First-principles data

compound  space group  measured  theory  atomic volume [A^3/atom]
monoclinic In₂GeBi₂  C2/m, monoclinic  -  r²SCAN+rVV10  29
Ni3Zn  I4/mmm  -  r2SCAN meta-GGA  11
rhombohedral Ba₂NH  R3̄m, rhombohedral  volume 23.97 Å³/atom (293 K, diffraction)  r2SCAN meta-GGA  24
monoclinic KFeTi₃O₈  Cm, monoclinic  -  r²SCAN+U  12